Calculated properties

PbZnS2 (R-3m)
functional: PET-OMAD-S (machine-learned potential)
formation energy: -0.5 eV per atom

wurtzite InAs (P63mc)
functional: PBE+D3
volume: 29 Å³ per atom
experiment: InAs (F-43m): volume 27.79 Å³/atom (diffraction)

MgAgN (Pnma)
functional: DFT-PBEsol
volume: 13 Å³ per atom

39R-carborundum
functional: LAK
computed smallest direct gap: 3.844 eV
experiment: SiC (3C, F-43m): smallest direct gap 6.0 eV (298 K)